Compound, Space group, expt., Theory, net magnetic moment μ [μB per atom]
CsZn₃I₇, P3m1, -, r2SCAN+rVV10, 0.00
CaIrO₃, P2₁/c, "CaIrO3 (Cmcm): saturation moment per atom = 0.008 μB (polycrystal, 5 K, SQUID magnetometry)", DFT-r2SCAN, 0.00